Calculated properties

| Compound | Symmetry | Case | experimental value | Functional | Result |
|---|---|---|---|---|---|
| PdNiGaAs | Pmn21, #31 | - | - | DFT-r2SCAN | volume per atom 14.9 Å3/atom |
| ordered Zn0.25Cd0.75O | P-43m, #215 | point defect Va_O^×, 32-atom supercell | undoped Zn0.25Cd0.75O (alloy, Fm-3m): optical gap 2.8 eV | DFT-PBE | calculated largest gap near E_F 1.051 eV; calculated electronic gap between occupied and empty levels 1.051 eV |